Q: What does PBE+D3(BJ) give for a neutral P-on-B antisite (site 3 of 5) in B5N2P2As (space group Cm) (40-atom cell, from the pure elements) (remark: doubtful: it includes the strain energy of another functional's geometry)?
A: The formation energy is 1.65 eV.

Q: What does MACE-MPA-0+D3(BJ) (machine-learned potential) give for NaGeNO (space group Pca21, No. 29)?
A: The bulk modulus B is 94 GPa.

Task: estimate the DFT-r2SCAN result for the (110) surface of zinc-blende InP (space group F-43m) (10.4 Å film).
Answer: surface energy γ 0.73 J/m²
Measurements on it find a surface energy of 0.86 J/m² (single crystal, (110) face, indentation bend fracture).

Q: What does r²SCAN+rVV10 give for a neutral missing tellurium atom (next to 2 Bi and 1 Sb) in a sheet of ordered BiSbSe0.5Te2.5 (periodic cell with 20 atoms) (remark: doubtful)?
A: The electron affinity (EA) is 4.41 eV.

Q: What does AM05 give for Y2PS (space group P4/mmm, No. 123)?
A: The bulk modulus B is 97 GPa.

Task: estimate the DFT-PBE result for a neutral arsenic-on-bismuth antisite (site 2 of 7) in Bi7AsSe4 (space group P3m1, No. 156) (periodic cell with 36 atoms) (remark: doubtful).
Answer: mean density of states in a window of roughly ±0.4 eV centred on EF 0.453 states/eV per atom

Task: estimate the r²SCAN+rVV10 result for the (11-20) surface of TiS (space group P-6m2) (9.8 Å film).
Answer: mean density of states in a window of roughly ±0.2 eV centred on EF 0.548 states/eV per atom

Q: What does MACE-MPA-0 (machine-learned potential) give for Mg3Sn (space group P63/mmc, No. 194)?
A: The C44 is 11.61 GPa, the ν_VRH is 0.356, the polycrystalline longitudinal sound velocity is 4.148 km/s, the polycrystalline transverse sound velocity is 1.963 km/s and the elastic Debye temperature θD is 232.0 K.

Q: What does DFT (LDA) give for Th3Rh3Al2Ga (space group Amm2, No. 38)?
A: The mean density of states in a window of roughly ±0.4 eV centred on EF is 0.659 states/eV per atom.

Q: What does MACE-MPA-0 (machine-learned potential) give for a zinc-for-palladium substitution (site 1 of 2) in Pd3Ni4Ge4Si (space group Fmm2, No. 42) (1 out of 6)?
A: The substitution energy is 0.74 eV.

Task: estimate the DFT-PBE result for the (010) surface of WP2 (space group Cmc21) (16.8 Å film).
Answer: mean density of states in a window of roughly ±0.2 eV centred on EF 0.324 states/eV per atom

Task: estimate the PET-MAD-S 1.6 (machine-learned potential) result for wurtzite ZnTe (space group P63mc, No. 186).
Answer: formation energy -0.59 eV per atom
Experimentally, ZnTe (F-43m) has a formation enthalpy of -119.2 kJ/mol (experimental value from handbooks).

Task: estimate the DFT-PBE result for a neutral missing magnesium atom in MgNiF4 (space group Cmmm, No. 65) (periodic cell with 24 atoms) (remark: doubtful: the moment doesn't fit the electron count, so bands are partly filled on this k-mesh).
Answer: net magnetic moment of the simulation cell (spin only) 6.233 μB and largest local magnetic moment (spin contribution) 1.673 μB

Q: What does PBEsol+D3(BJ) give for a neutral H vacancy in LiBaH3 (space group Pm-3m) (40-atom cell)?
A: The net magnetic moment of the simulation cell (spin only) is 0.999 μB and the largest local magnetic moment (spin contribution) is 0.026 μB.

Q: What does MACE-MPA-0 (machine-learned potential) give for AgAl (space group R-3m, No. 166)?
A: The volume is 16.9 Å3/atom.
As measured, AgAl (R-3m) has a volume of 17.18 Å³/atom (diffraction).

Task: estimate the DFT-r2SCAN result for Ca4PSbO (space group I4mm, No. 107) (remark: doubtful: it includes the strain energy of another functional's geometry).
Answer: formation energy -1.86 eV per atom

Q: What does MACE-MPA-0+D3(BJ) (machine-learned potential) give for an atomically thin sheet of Bi2Te2S (space group R-3m, No. 166) (3-layer stack)?
A: The cleaving energy is 0.42 J/m².

Q: What does HSE06@PBE give for luzonite-type In0.25Ga0.75As?
A: The calculated Eg is 0.89 eV.
When In0.25Ga0.75As (alloy, F-43m) is measured, the band gap is 1.18 eV (film, strained on GaAs, optical measurement).

Q: What does HSE06@PBE give for the Ga2AlN3 (11-20) surface (space group P3m1, No. 156) (6.3 Å slab)?
A: The valence band maximum below the vacuum level is 6.70 eV.

Task: estimate the DFT-PBEsol result for GeSiO4 (space group Cmmm).
Answer: calculated maximum bandgap in the neighbourhood of the Fermi energy 2.651 eV and calculated ε(lowest unoccupied) − ε(highest occupied) 2.651 eV

Task: estimate the GFN1-xTB (tight binding) result for As substituting for S in 2H-WS2 (space group P63/mmc) (under +3% of biaxial strain in the (0001) plane, 1 in 16).
Answer: calculated maximum bandgap in the neighbourhood of the Fermi energy 0.558 eV and calculated ε(lowest unoccupied) − ε(highest occupied) 0.000 eV
When WS2 (P63/mmc) is measured, the band gap is 1.3 eV (single crystal, p-type).

Q: What does SCAN give for PtPdGeSi (space group Pmn21, No. 31) (remark: doubtful: it includes the strain energy of another functional's geometry)?
A: The formation energy is -0.66 eV per atom.

Task: estimate the DFT-PBEsol result for La3Sc (space group Imm2).
Answer: volume 31.6 Å3/atom

Task: estimate the HSE06@PBE result for HfSiO4 (space group P21/c).
Answer: calculated Eg 4.94 eV
Experimentally, HfSiO4 (amorphous) has a band gap of 6.0 eV.

Q: What does rev-vdW-DF2 give for neutral fluorine in an interstitial position in Ge2As2Te5 (space group P-3m1, No. 164) (periodic cell with 36 atoms)?
A: The max. displacement of host atoms is 0.065 angstrom.

Q: What does DFT-r2SCAN give for Mo5As4 (space group I4/m)?
A: The mean density of states in a window of roughly ±0.4 eV centred on EF is 0.444 states/eV per atom.

Q: What does DFT-PBE give for the PtNiGeSi (010) surface (space group Pmc21, No. 26) (11.8 Å slab) (remark: doubtful: it includes the strain energy of another functional's geometry)?
A: The surface energy γ is 1.72 J/m².

Q: What does SevenNet-l3i5+D3(BJ) (machine-learned potential) give for MgZnO2 (space group R-3m)?
A: The volume is 9.6 Å3/atom.

Q: What does DFT-PBE give for the Heusler LiNi2Sn (110) surface (8.5 Å slab)?
A: The electron work function is 4.19 eV.

Task: estimate the DFT (LDA) result for the D0a NbNi3 (100) surface (6.3 Å slab).
Answer: mean density of states in a window of roughly ±0.2 eV centred on EF 0.512 states/eV per atom

Task: estimate the DFT-PBEsol result for Hf5CP4 (space group I4/m, No. 87).
Answer: calculated Eg 0.00 eV

Q: What does DFT-PBEsol give for In substituting for Mo in MoSiC2 (space group P-4m2) (1 in 8)?
A: The substitution energy is 0.01 eV.